Relaxed structures from a DFT study of P on Mg's site in MgF2 (P42/mnm)

They can include metastable forms and reference structures, such as a clean host or a free molecule. Learned potentials proposed many of the starting structures, and made any amorphous part.

A periodic cell (F52Mg25P, charge -5), relaxed in r2SCAN with forces of up to 0.15 eV/Å left:
78
Lattice="9.2388 0 -3.0447 0 4.6194 -9.1341 4.6194 9.2388 0" pbc="T T T"
Mg 7.072 6.887 -10.75
Mg 11.562 11.586 -10.655
F 8.397 10.121 -10.643
F 10.104 12.949 -10.628
F 10.342 8.462 -10.461
F 7.718 5.249 -10.092
Mg 9.211 4.563 -9.222
Mg 4.418 4.765 -9.157
F 6.007 10.569 -9.168
F 2.588 5.369 -9.121
F 10.61 6.011 -9.069
F 3.17 7.832 -9.091
F 7.873 7.795 -9.137
Mg 4.571 9.18 -9.078
Mg 9.256 9.257 -9.121
F 10.604 10.694 -9.136
F 7.975 12.241 -9.107
F 12.545 12.269 -9.055
F 5.74 6.197 -9.024
Mg 2.102 6.71 -7.754
F 5.568 3.867 -7.736
F 8.144 9.953 -7.663
F 8.343 5.518 -7.589
Mg 6.9 6.878 -7.639
F 10.216 8.372 -7.609
F 3.723 10.129 -7.57
F 12.96 10.14 -7.585
Mg 6.905 11.496 -7.632
Mg 11.524 11.517 -7.583
F 5.567 8.361 -7.546
F 5.605 12.823 -7.422
F 3.807 5.69 -7.226
F 10.098 10.917 -6.487
F 10.627 6.117 -6.204
F 3.259 3.162 -6.109
F 7.805 3.293 -6.138
Mg 4.699 4.537 -6.078
Mg 9.301 4.637 -6.14
F 7.91 7.769 -6.137
Mg 9.267 9.239 -6.131
F 6.057 10.587 -6.064
F 6.144 5.925 -6.044
F 3.246 7.874 -6.032
Mg 4.63 9.221 -5.982
F 11.897 9.993 -5.314
F 10.546 4.033 -4.829
F 5.653 8.245 -4.685
Mg 2.346 2.278 -4.577
F 5.523 3.61 -4.634
F 0.946 3.701 -4.592
F 8.419 5.498 -4.597
Mg 11.566 6.833 -4.58
Mg 2.431 6.939 -4.588
Mg 7.004 6.901 -4.562
F 10.109 8.217 -4.638
F 8.34 10.063 -4.615
F 3.773 5.455 -4.516
Mg 7.147 2.427 -4.412
P 9.275 1.795 -3.272
F 1.413 1.364 -3.147
F 6.014 1.447 -3.085
F 3.306 3.168 -3.138
Mg 9.322 4.346 -3.077
F 6.046 5.994 -3.085
F 12.336 7.717 -3.088
F 7.976 7.751 -3.073
Mg 9.372 9.194 -3.115
Mg 4.75 4.503 -3.013
F 10.606 5.943 -3.018
F 3.34 7.709 -3.016
F 7.24 3.805 -2.927
Mg 4.479 9.456 -2.401
F 3.855 1.008 -1.848
F 5.695 8.197 -1.715
Mg 2.224 2.177 -1.478
F 3.74 5.452 -1.536
Mg 6.988 6.87 -1.541
F 5.433 3.613 -1.392

A periodic cell (F52Mg25P, charge -4, atomic moments summing to 0.5 μB), relaxed in r2SCAN with forces of up to 0.14 eV/Å left:
78
Lattice="9.2388 0 -3.0447 0 4.6194 -9.1341 4.6194 9.2388 0" pbc="T T T"
Mg 7.055 6.878 -10.747
F 8.372 10.168 -10.636
Mg 11.561 11.62 -10.643
F 10.075 12.949 -10.616
F 10.34 8.554 -10.53
F 7.64 5.213 -10.049
Mg 9.194 4.579 -9.226
F 6.014 10.579 -9.153
Mg 4.39 4.77 -9.142
F 2.531 5.384 -9.135
F 10.583 6.013 -9.072
F 3.186 7.83 -9.12
F 7.856 7.825 -9.126
Mg 4.588 9.181 -9.121
Mg 9.25 9.265 -9.125
F 10.595 10.708 -9.1
F 7.949 12.275 -9.102
F 5.702 6.224 -9.028
F 12.582 12.243 -9.043
F 5.582 3.809 -7.689
Mg 2.17 6.763 -7.704
F 8.32 5.52 -7.569
Mg 6.887 6.879 -7.645
F 5.559 8.367 -7.564
F 10.204 8.361 -7.607
F 8.241 10.049 -7.627
F 3.694 10.117 -7.61
F 12.913 10.076 -7.638
Mg 6.899 11.517 -7.62
Mg 11.535 11.539 -7.584
F 0.994 3.619 -7.42
F 3.809 5.62 -7.268
F 10.366 10.829 -6.23
F 3.297 3.116 -6.095
F 7.872 3.225 -6.096
Mg 4.712 4.515 -6.058
Mg 9.288 4.652 -6.128
F 10.637 6.092 -6.146
F 3.221 7.82 -6.086
F 7.853 7.817 -6.13
Mg 4.59 9.222 -6.076
Mg 9.246 9.246 -6.118
F 6.033 10.583 -6.062
F 6.1 5.965 -6.037
F 12.277 9.79 -5.171
F 10.366 3.95 -4.704
Mg 2.331 2.294 -4.569
F 5.551 3.622 -4.583
F 0.947 3.725 -4.582
F 3.731 5.41 -4.556
F 8.403 5.569 -4.616
Mg 2.367 6.875 -4.618
Mg 6.972 6.922 -4.564
Mg 11.628 6.945 -4.582
F 5.565 8.307 -4.603
F 10.132 8.275 -4.648
F 8.306 10.07 -4.599
Mg 7.143 2.252 -4.485
F 1.353 1.39 -3.134
F 6.016 1.425 -3.107
P 9.269 1.781 -3.053
F 3.226 3.192 -3.082
Mg 9.308 4.552 -3.053
F 6.035 5.988 -3.08
F 3.381 7.595 -3.145
F 7.932 7.779 -3.08
Mg 9.348 9.194 -3.101
F 7.464 3.748 -3.028
Mg 4.681 4.524 -3.034
F 10.604 6.048 -3.048
F 12.385 7.752 -3.044
Mg 4.596 9.182 -2.975
F 3.836 1.02 -1.836
F 5.658 8.252 -1.729
Mg 2.184 2.152 -1.452
F 5.506 3.659 -1.47
F 3.723 5.465 -1.535
Mg 6.952 6.911 -1.526

A periodic cell (F52Mg25P, charge -4, atomic moments summing to 0.5 μB), relaxed in r2SCAN with forces of up to 0.35 eV/Å left:
78
Lattice="9.2388 0 -3.0447 0 4.6194 -9.1341 4.6194 9.2388 0" pbc="T T T"
F 8.228 10.019 -10.869
Mg 6.86 6.944 -10.667
F 10.094 12.98 -10.677
Mg 11.558 11.605 -10.648
F 8.182 5.657 -10.484
F 10.174 8.535 -10.373
Mg 9.313 4.531 -9.488
F 6.014 10.505 -9.187
F 8.314 11.796 -9.245
F 7.597 3.402 -9.069
Mg 4.4 4.617 -9.147
F 5.889 6.054 -9.132
F 3.163 7.827 -9.141
F 7.689 7.976 -9.119
Mg 4.53 9.216 -9.138
Mg 9.062 9.491 -9.139
F 10.645 10.695 -9.096
F 10.547 6.075 -9.022
P 1.826 4.637 -8.706
Mg 6.818 11.598 -7.676
F 5.391 3.748 -7.58
F 8.263 5.619 -7.646
Mg 2.071 6.932 -7.641
Mg 6.85 6.926 -7.639
Mg 11.451 7.027 -7.633
F 5.452 8.319 -7.602
F 10.04 8.432 -7.614
F 3.564 10.035 -7.625
F 12.92 10.219 -7.64
Mg 11.48 11.632 -7.609
F 8.176 10.118 -7.493
F 3.873 5.803 -7.441
F 5.04 11.987 -7.06
Mg 9.176 4.716 -6.23
F 3.144 3.222 -6.061
F 7.731 3.334 -6.121
Mg 4.534 4.66 -6.067
F 6.036 5.974 -6.055
F 10.543 6.148 -6.139
F 7.772 7.825 -6.065
F 3.145 7.889 -6.056
F 12.304 7.899 -6.129
Mg 9.149 9.25 -6.074
Mg 4.572 9.253 -6.08
F 10.524 10.697 -6.137
F 6.19 10.299 -5.873
F 10.274 3.916 -4.909
F 12.828 10.265 -4.826
Mg 6.882 2.321 -4.598
F 0.852 3.724 -4.632
F 5.412 3.676 -4.607
F 8.327 5.522 -4.604
Mg 11.505 6.936 -4.56
F 5.397 8.211 -4.578
F 10.079 8.323 -4.599
Mg 2.241 2.295 -4.549
F 3.638 5.565 -4.531
Mg 6.893 6.892 -4.541
F 8.363 10.184 -4.531
F 6.005 1.4 -3.098
F 9.986 2.563 -3.115
F 3.18 3.199 -3.085
F 7.607 3.322 -3.098
Mg 9.306 4.408 -3.108
Mg 4.553 4.583 -3.054
F 6.031 5.859 -3.124
F 10.573 5.958 -3.058
F 7.837 7.836 -3.078
F 12.307 7.766 -3.065
Mg 9.258 9.243 -3.059
F 1.365 1.349 -3.048
Mg 4.544 9.212 -3.008
F 5.4 7.967 -1.913
F 3.817 1.058 -1.676
F 3.643 5.507 -1.559
F 5.413 3.672 -1.527
Mg 6.918 6.908 -1.523
Mg 2.139 2.197 -1.425

A periodic cell (F52Mg25P, charge -5), relaxed in r2SCAN with forces of up to 0.27 eV/Å left:
78
Lattice="9.2388 0 -3.0447 0 4.6194 -9.1341 4.6194 9.2388 0" pbc="T T T"
Mg 6.9 6.82 -10.703
F 8.505 10.182 -10.75
F 10.179 8.356 -10.619
Mg 11.624 11.445 -10.582
F 10.06 12.709 -10.544
F 8.451 5.854 -10.27
Mg 9.361 4.357 -9.677
F 6.494 10.229 -9.356
F 3.256 7.888 -9.169
Mg 4.567 9.481 -9.16
F 7.878 12.385 -9.158
Mg 4.61 4.568 -9.146
F 5.986 5.997 -9.105
F 1.532 6.103 -9.117
F 10.673 6.096 -9.093
F 7.803 7.942 -9.092
Mg 9.187 9.269 -9.121
F 10.587 10.63 -9.01
F 12.43 12.455 -8.979
P 4.317 12.161 -8.881
Mg 6.634 11.448 -7.858
F 3.781 5.566 -7.653
Mg 6.937 6.975 -7.669
F 5.546 3.722 -7.623
Mg 2.327 6.936 -7.608
F 10.171 8.349 -7.594
F 5.54 8.416 -7.626
F 12.948 10.086 -7.605
Mg 11.567 11.525 -7.559
F 8.274 5.61 -7.47
F 8.32 10.176 -7.548
F 3.362 9.726 -7.325
F 1.92 3.83 -6.953
F 7.904 3.221 -6.159
Mg 9.287 4.613 -6.189
F 5.927 6.213 -6.179
Mg 4.64 4.663 -6.128
F 10.673 6.021 -6.065
F 7.858 7.852 -6.101
Mg 9.242 9.256 -6.064
F 6.042 10.586 -6.093
F 10.606 10.671 -6.09
F 3.345 7.658 -5.996
Mg 4.639 9.149 -6.033
F 3.781 3.018 -5.673
F 8.252 1.066 -4.813
F 5.978 4.177 -4.83
F 10.281 8.304 -4.654
Mg 2.356 2.327 -4.624
Mg 6.928 2.395 -4.578
F 0.915 3.713 -4.63
F 10.144 3.685 -4.602
F 3.742 5.436 -4.553
F 8.369 5.477 -4.628
Mg 6.958 6.867 -4.596
F 5.598 8.309 -4.569
Mg 2.328 6.852 -4.535
Mg 11.824 6.932 -4.51
F 8.276 9.951 -4.497
F 5.355 2.433 -3.476
F 8.109 7.645 -3.188
F 1.357 1.499 -3.147
Mg 4.769 4.308 -3.137
Mg 9.306 4.584 -3.088
F 6.088 5.958 -3.051
F 10.685 5.978 -3.116
F 3.306 7.806 -3.12
F 3.084 3.22 -3.03
F 7.846 3.243 -3.017
Mg 9.413 9.156 -3.043
Mg 4.672 9.255 -2.924
F 6.502 0.67 -2.68
F 6.112 8.506 -2.003
F 3.704 5.321 -1.801
F 3.804 0.875 -1.575
Mg 7.011 6.919 -1.597
Mg 2.303 2.24 -1.53
F 5.539 3.654 -1.392

A periodic cell (F52Mg25P, charge +1), relaxed in r2SCAN with forces of up to 0.21 eV/Å left:
78
Lattice="9.2388 0 -3.0447 0 4.6194 -9.1341 4.6194 9.2388 0" pbc="T T T"
F 8.35 5.509 -10.688
Mg 6.881 6.973 -10.657
F 10.166 8.313 -10.662
F 10.149 12.94 -10.66
F 8.352 10.121 -10.643
Mg 11.507 11.515 -10.615
F 10.632 6.017 -9.151
Mg 4.63 4.617 -9.135
Mg 9.241 4.618 -9.056
F 1.384 6.011 -9.135
F 6.038 6.011 -9.148
F 3.213 7.836 -9.138
F 7.853 7.805 -9.149
Mg 9.258 9.199 -9.124
Mg 4.612 9.255 -9.139
F 10.635 10.619 -9.106
F 6.014 10.663 -9.136
F 7.825 12.467 -9.138
F 12.453 12.474 -9.145
P 4.632 13.847 -9.131
F 0.909 3.711 -7.584
F 5.524 3.706 -7.609
F 3.704 5.536 -7.628
F 8.32 5.522 -7.588
Mg 6.927 6.932 -7.606
Mg 2.355 6.962 -7.58
F 5.528 8.334 -7.635
F 10.155 8.311 -7.598
F 8.347 10.12 -7.615
F 3.705 10.166 -7.622
F 12.958 10.168 -7.63
Mg 6.982 11.507 -7.614
Mg 11.545 11.553 -7.602
F 3.214 3.226 -6.102
F 7.843 3.2 -6.067
Mg 4.612 4.632 -6.097
Mg 9.231 4.607 -6.066
F 6.017 6.021 -6.093
F 10.634 6.001 -6.106
F 7.847 7.835 -6.089
F 3.227 7.859 -6.071
Mg 9.249 9.227 -6.08
Mg 4.632 9.251 -6.112
F 10.657 10.626 -6.071
F 6.024 10.65 -6.105
Mg 2.318 2.305 -4.574
Mg 6.877 2.353 -4.56
F 5.513 3.737 -4.563
F 10.158 3.696 -4.554
F 3.704 5.549 -4.58
Mg 2.311 6.931 -4.566
Mg 6.937 6.924 -4.575
Mg 11.506 6.901 -4.597
F 5.543 8.332 -4.596
F 10.157 8.325 -4.551
F 8.337 10.151 -4.566
F 0.906 3.691 -4.542
F 8.335 5.522 -4.548
F 12.966 10.135 -4.541
F 3.228 3.24 -3.069
Mg 4.603 4.661 -3.054
Mg 4.627 9.235 -3.121
F 1.403 1.392 -3.033
F 6.034 1.391 -3.039
F 7.847 3.196 -3.041
Mg 9.249 4.608 -3.039
F 6.018 6.038 -3.038
F 10.65 6.024 -3.04
F 3.222 7.85 -3.028
F 7.836 7.837 -3.038
F 12.461 7.866 -3.037
Mg 9.23 9.238 -3.041
Mg 2.352 2.345 -1.561
F 5.534 8.328 -1.558
F 3.709 0.917 -1.516
F 5.507 3.737 -1.534
F 3.697 5.553 -1.515
Mg 6.977 6.887 -1.526

A periodic cell (F52Mg25P, charge -1), relaxed in r2SCAN with forces of up to 0.17 eV/Å left:
78
Lattice="9.2388 0 -3.0447 0 4.6194 -9.1341 4.6194 9.2388 0" pbc="T T T"
P 13.118 13.338 -11.799
Mg 6.926 6.995 -10.603
F 10.166 8.384 -10.609
F 8.361 10.169 -10.641
F 10.07 12.95 -10.572
Mg 11.557 11.663 -10.541
F 8.309 5.705 -10.286
F 6.078 10.59 -9.152
Mg 4.557 4.669 -9.104
F 10.664 5.991 -9.112
F 1.479 6.137 -9.116
F 5.955 6.084 -9.089
F 3.273 7.85 -9.105
F 7.799 7.931 -9.066
Mg 4.588 9.277 -9.148
Mg 9.239 9.272 -9.102
F 10.623 10.67 -9.088
F 7.818 12.464 -9.076
Mg 9.222 4.654 -8.994
F 7.844 3.239 -8.933
F 5.507 3.736 -7.605
F 3.702 5.544 -7.563
Mg 2.287 6.935 -7.626
Mg 6.9 6.963 -7.581
F 10.168 8.348 -7.601
F 5.521 8.378 -7.594
F 8.315 10.143 -7.573
F 12.904 10.122 -7.63
F 3.703 10.206 -7.597
Mg 6.908 11.519 -7.624
F 5.278 12.822 -7.563
F 8.306 5.572 -7.517
Mg 11.518 11.533 -7.531
F 3.167 3.232 -6.11
F 7.797 3.276 -6.062
Mg 4.612 4.612 -6.088
F 6.003 6.032 -6.064
F 10.581 6.039 -6.142
F 3.215 7.841 -6.104
F 7.857 7.835 -6.064
Mg 9.254 9.223 -6.063
Mg 4.59 9.256 -6.082
F 6 10.656 -6.089
F 10.484 10.735 -6.082
Mg 9.221 4.613 -6.047
F 12.682 10.133 -4.919
Mg 11.569 6.827 -4.665
Mg 2.308 2.293 -4.565
F 5.525 3.706 -4.574
F 3.696 5.49 -4.574
Mg 2.323 6.924 -4.598
F 5.548 8.346 -4.615
F 10.265 8.347 -4.553
Mg 6.923 2.322 -4.544
F 0.938 3.74 -4.517
F 10.196 3.782 -4.55
F 8.339 5.528 -4.537
Mg 6.923 6.935 -4.543
F 8.322 10.103 -4.547
F 1.335 1.496 -3.085
F 3.271 3.133 -3.079
Mg 4.622 4.572 -3.066
F 3.265 7.746 -3.119
F 7.999 7.738 -3.105
F 6.041 1.413 -2.988
F 7.85 3.245 -3.021
Mg 9.286 4.648 -3.016
F 6.026 5.979 -3.047
F 10.714 6.118 -3.018
Mg 4.64 9.235 -3.016
Mg 9.27 9.227 -3.022
F 5.858 8.409 -1.849
F 3.541 5.268 -1.628
F 3.717 0.916 -1.542
Mg 2.285 2.283 -1.512
F 5.547 3.742 -1.518
Mg 6.974 6.952 -1.542
F 3.988 7.3 -0.621

A periodic cell (F52Mg25P, charge -2, atomic moments summing to 0.5 μB), relaxed in r2SCAN with forces of up to 0.16 eV/Å left:
78
Lattice="9.2388 0 -3.0447 0 4.6194 -9.1341 4.6194 9.2388 0" pbc="T T T"
F 8.328 10.143 -10.668
Mg 6.843 6.941 -10.641
F 10.187 8.447 -10.571
Mg 11.557 11.567 -10.644
F 10.112 12.936 -10.622
F 8.149 5.63 -10.32
Mg 4.534 4.669 -9.164
Mg 9.227 4.59 -9.141
F 5.925 6.082 -9.063
F 3.168 7.789 -9.121
F 7.765 7.924 -9.111
Mg 4.576 9.224 -9.115
Mg 9.209 9.277 -9.117
F 6.037 10.552 -9.132
F 10.605 10.666 -9.113
F 7.894 12.357 -9.121
F 12.424 12.448 -9.084
F 10.623 5.997 -8.958
P 0.585 5.662 -8.933
F 5.516 3.766 -7.656
F 12.944 10.147 -7.68
F 3.673 5.531 -7.573
F 8.334 5.552 -7.567
Mg 6.928 6.925 -7.607
Mg 11.537 6.925 -7.569
F 5.494 8.302 -7.599
F 10.136 8.35 -7.601
F 3.683 10.105 -7.587
F 8.29 10.112 -7.604
Mg 6.916 11.5 -7.611
Mg 11.536 11.555 -7.596
Mg 2.213 6.911 -7.516
F 5.56 12.732 -7.303
F 10.439 10.787 -6.164
F 3.275 3.167 -6.082
F 7.771 3.328 -6.111
Mg 4.625 4.608 -6.106
Mg 9.253 4.625 -6.088
F 6.03 6.012 -6.075
F 3.206 7.819 -6.058
F 7.837 7.841 -6.083
Mg 4.61 9.207 -6.076
Mg 9.225 9.26 -6.091
F 6.088 10.509 -6.063
F 10.653 6.004 -6.046
F 12.606 10.166 -5.093
Mg 2.304 2.291 -4.605
Mg 6.913 2.34 -4.6
F 5.511 3.716 -4.568
F 10.181 3.685 -4.592
F 3.729 5.535 -4.579
F 8.365 5.529 -4.565
F 5.527 8.286 -4.589
F 10.149 8.316 -4.63
F 0.892 3.672 -4.527
Mg 6.952 6.926 -4.549
Mg 11.617 6.976 -4.536
F 8.344 10.133 -4.546
F 1.43 1.386 -3.101
F 6.091 1.397 -3.101
F 3.213 3.27 -3.123
Mg 4.623 4.644 -3.059
F 6.126 5.886 -3.097
F 10.616 5.986 -3.05
F 3.206 7.784 -3.095
Mg 9.35 9.212 -3.081
F 7.786 3.274 -3.026
Mg 9.264 4.584 -3.037
F 7.899 7.835 -3.046
F 12.349 7.773 -3.001
Mg 4.622 9.199 -3.005
F 5.465 8.008 -1.823
F 4.043 1.127 -1.684
Mg 2.415 2.308 -1.616
F 5.461 3.696 -1.524
F 3.696 5.489 -1.526
Mg 6.923 6.898 -1.526
F 2.095 0.623 -0.666

A periodic cell (F128Mg63P, charge -2, atomic moments summing to 0.5 μB), relaxed in r2SCAN with forces of up to 0.11 eV/Å left:
192
Lattice="-9.2388 -9.2388 0 9.2388 -9.2388 0 0 -9.2388 12.1788" pbc="T T T"
F 3.191 -15.288 0.007
F -1.459 -15.193 0.005
Mg 0.021 -13.88 0.007
F -5.93 -10.738 -0.001
F 7.732 -10.697 0.011
F -3.198 -7.849 0.018
F 5.959 -7.781 0.003
F 1.454 -3.303 0.007
P 0.589 -17.433 0.17
Mg -2.371 -16.125 1.532
F -3.743 -14.738 1.52
F -5.52 -12.964 1.534
F 3.68 -12.957 1.523
F -0.918 -12.897 1.51
Mg -6.915 -11.583 1.525
Mg -2.333 -11.521 1.508
Mg 2.301 -11.545 1.52
Mg 6.954 -11.515 1.502
F 5.487 -10.152 1.543
F -3.709 -10.11 1.497
F 0.903 -10.14 1.513
F -5.526 -8.297 1.545
F -0.909 -8.319 1.52
F 3.682 -8.332 1.504
Mg -2.316 -6.921 1.521
Mg 2.306 -6.924 1.512
F 0.883 -5.562 1.514
F -3.731 -5.541 1.524
F -0.924 -3.743 1.542
Mg 2.221 -16.163 1.614
F 0.956 -14.605 1.602
F -8.267 -10.35 1.835
F -1.093 -17.448 1.87
Mg 0.006 -18.489 3.021
Mg 4.616 -13.848 3.035
F 6.008 -12.46 3.036
F -3.225 -12.441 3.042
F -1.41 -10.621 3.034
F 3.206 -10.622 3.043
Mg -4.629 -9.228 3.034
Mg -0.005 -9.231 3.038
Mg 4.605 -9.22 3.033
F -3.216 -7.835 3.05
F 1.397 -7.84 3.032
F 3.21 -6.017 3.043
Mg 0 -4.628 3.042
F -3.345 -16.983 3.083
F 3.221 -15.239 3.085
F -1.473 -15.133 3.068
Mg -4.625 -13.851 3.058
Mg -0.03 -13.794 3.064
F -7.756 -12.591 3.086
F 1.376 -12.396 3.068
F -5.934 -10.695 3.073
F 7.809 -10.647 3.083
F -1.407 -6.023 3.05
F 1.4 -17.067 3.227
Mg -2.301 -16.161 4.543
Mg -6.934 -11.551 4.547
F 0.905 -19.414 4.613
F -0.93 -17.567 4.612
F 3.727 -17.544 4.579
Mg 2.321 -16.134 4.618
F -3.714 -14.752 4.582
F 5.523 -14.758 4.56
F 0.914 -14.717 4.579
F 8.33 -12.952 4.565
F -5.52 -12.949 4.585
F -0.91 -12.896 4.59
F 3.71 -12.928 4.561
Mg -2.325 -11.526 4.56
Mg 2.312 -11.524 4.578
Mg 6.928 -11.542 4.554
F -3.7 -10.122 4.566
F 0.904 -10.135 4.558
F 5.517 -10.139 4.556
F -0.915 -8.322 4.552
F 3.683 -8.334 4.564
Mg -2.319 -6.924 4.576
Mg 2.303 -6.927 4.553
F 0.884 -5.562 4.573
F -1.399 -19.876 6.091
Mg -4.611 -18.461 6.067
Mg 0.008 -18.474 6.077
Mg 4.611 -18.468 6.085
F -3.219 -17.054 6.077
F 1.402 -17.063 6.114
F 6.002 -17.06 6.09
F -6.022 -15.251 6.071
F -1.398 -15.23 6.064
F 3.221 -15.23 6.12
F 7.822 -15.238 6.085
Mg -4.622 -13.855 6.091
Mg 0.007 -13.835 6.092
Mg 4.626 -13.836 6.078
F -7.828 -12.473 6.087
F 6.03 -12.451 6.07
F -3.231 -12.449 6.076
F 1.415 -12.447 6.094
F -6.018 -10.64 6.076
F -1.416 -10.634 6.071
F 3.231 -10.624 6.087
Mg -0.007 -9.237 6.086
F 1.406 -7.842 6.057
Mg -0.005 -4.618 6.082
F -0.91 -8.306 7.529
F -0.887 -22.158 7.599
Mg -2.298 -20.791 7.597
Mg 2.309 -20.778 7.596
F -3.684 -19.391 7.562
F 0.905 -19.387 7.613
F -5.496 -17.553 7.585
F 3.651 -17.589 7.588
F -0.879 -17.549 7.594
Mg -6.937 -16.176 7.575
Mg 2.299 -16.161 7.625
Mg 6.932 -16.168 7.634
Mg -2.273 -16.141 7.58
F -8.337 -14.766 7.592
F -3.695 -14.755 7.603
F 0.882 -14.793 7.598
F 5.539 -14.725 7.576
F -0.919 -12.958 7.598
F -5.518 -12.925 7.601
F 3.741 -12.914 7.588
Mg -2.332 -11.553 7.597
Mg 2.317 -11.522 7.631
F -3.733 -10.138 7.599
F 0.919 -10.145 7.561
F -6.019 -15.198 9.047
F -1.433 -10.683 9.043
Mg 0.004 -23.092 9.127
F -3.205 -21.688 9.123
F 1.398 -21.682 9.118
F -1.402 -19.867 9.126
F 3.204 -19.867 9.124
Mg -4.54 -18.483 9.085
Mg -0.006 -18.467 9.126
Mg 4.6 -18.452 9.123
F -7.81 -17.064 9.073
F -3.097 -17.122 9.053
F 1.394 -17.075 9.143
F 5.792 -16.913 9.058
F 3.215 -15.252 9.129
F -1.396 -15.246 9.129
F 7.768 -15.139 9.107
Mg 4.624 -13.851 9.112
Mg -4.606 -13.832 9.126
Mg 0.007 -13.848 9.131
F 1.514 -12.603 9.066
F -3.23 -12.453 9.136
F 3.291 -10.636 9.124
Mg -0.015 -9.265 9.174
F 7.96 -17.548 10.142
F 0.856 -10.46 10.323
F -5.17 -17.325 10.491
F 0.962 -23.975 10.623
F 3.68 -22.204 10.647
Mg 2.309 -20.779 10.648
F 0.904 -19.381 10.65
F 5.489 -19.383 10.616
Mg -6.825 -16.154 10.569
Mg -2.334 -16.177 10.641
Mg 6.88 -16.144 10.638
F -3.739 -14.789 10.637
F -0.917 -12.971 10.634
F 3.722 -12.95 10.633
Mg 2.303 -11.571 10.65
F -0.884 -22.163 10.66
Mg -2.308 -20.786 10.654
F -3.694 -19.384 10.652
F -0.909 -17.56 10.653
F 3.67 -17.578 10.668
Mg 2.306 -16.159 10.659
F 0.889 -14.792 10.658
F 5.511 -14.731 10.66
Mg -2.254 -11.483 10.66
F -7.134 -17.856 11.511
Mg -4.693 -18.423 12.136
Mg -4.635 -23.072 12.171
Mg 4.597 -23.112 12.175
F -3.221 -21.687 12.173
F 1.388 -21.673 12.166
F -1.401 -19.861 12.169
F 3.214 -19.872 12.176
Mg -0.006 -18.467 12.173
Mg 4.651 -18.486 12.169
F 1.392 -17.078 12.175
F -1.415 -15.258 12.167
F 3.21 -15.248 12.174
Mg -0.02 -13.836 12.173
F -3.265 -12.493 12.166

A periodic cell (F52Mg25P, charge -1), relaxed in r2SCAN with forces of up to 0.12 eV/Å left:
78
Lattice="9.2388 0 -3.0447 0 4.6194 -9.1341 4.6194 9.2388 0" pbc="T T T"
Mg 11.533 11.531 -10.65
Mg 6.857 6.914 -10.634
F 10.156 8.399 -10.591
F 8.312 10.133 -10.648
F 10.136 12.931 -10.626
F 8.154 5.532 -10.297
Mg 4.574 4.648 -9.162
F 7.87 12.396 -9.16
F 5.944 6.065 -9.059
F 3.131 7.753 -9.124
F 7.78 7.889 -9.114
Mg 4.562 9.214 -9.124
Mg 9.204 9.264 -9.113
F 5.997 10.61 -9.118
F 10.604 10.655 -9.11
F 12.501 12.4 -9.107
Mg 9.199 4.615 -9
F 10.622 5.988 -8.949
P 0.506 5.364 -8.765
F 12.939 10.14 -7.652
Mg 6.921 11.557 -7.66
F 5.502 3.731 -7.644
F 1.015 3.954 -7.598
F 3.651 5.519 -7.601
Mg 6.92 6.942 -7.593
Mg 11.546 6.937 -7.552
F 5.499 8.325 -7.604
F 10.121 8.331 -7.614
F 3.65 10.076 -7.6
F 8.292 10.146 -7.593
Mg 11.543 11.549 -7.604
F 8.331 5.561 -7.516
Mg 2.201 6.907 -7.516
F 5.971 10.693 -6.153
F 3.199 3.23 -6.126
F 7.744 3.356 -6.139
Mg 4.617 4.629 -6.106
F 6.014 6.023 -6.081
F 3.197 7.815 -6.062
F 7.836 7.851 -6.083
Mg 4.591 9.226 -6.087
Mg 9.246 9.24 -6.097
F 10.563 10.691 -6.129
Mg 9.259 4.602 -6.037
F 10.667 5.979 -6.037
F 8.321 1.162 -4.958
Mg 2.322 2.29 -4.622
Mg 6.928 2.343 -4.604
F 5.493 3.689 -4.589
F 8.358 5.514 -4.55
F 3.736 5.553 -4.569
Mg 6.947 6.929 -4.559
F 5.542 8.322 -4.622
F 10.156 8.307 -4.615
F 8.354 10.147 -4.589
F 10.146 3.594 -4.536
F 0.898 3.67 -4.518
Mg 11.614 6.954 -4.527
F 1.489 1.36 -3.136
F 6.098 1.377 -3.1
F 3.22 3.264 -3.132
Mg 4.633 4.629 -3.065
F 6.127 5.875 -3.11
F 10.602 5.968 -3.053
F 7.899 7.827 -3.058
F 3.164 7.865 -3.064
Mg 9.335 9.204 -3.084
F 7.826 3.211 -3.005
Mg 9.236 4.591 -3.021
F 12.381 7.719 -2.986
Mg 4.634 9.218 -3.028
F 5.468 8.016 -1.847
F 3.986 1.065 -1.654
Mg 2.427 2.288 -1.645
Mg 6.915 6.888 -1.557
F 5.469 3.678 -1.518
F 3.697 5.473 -1.538
F 1.948 0.657 -0.62
